Calculated properties

| compound | space group | method | remark | result | experiment |
|---|---|---|---|---|---|
| lanthanum niobate (LaNbO4) | P-4m2 | DFT-PBE | - | calculated band gap E_g 1.38 eV | LaNbO4 (monoclinic fergusonite, C2/c): band gap = 4.35 eV (powder, UV-vis diffuse reflectance) |
| Ag4BN2Cl | P4/mmm | DFT-PBEsol | without LO-TO splitting | highest-frequency Γ mode without LO–TO splitting 1453 cm⁻¹ | - |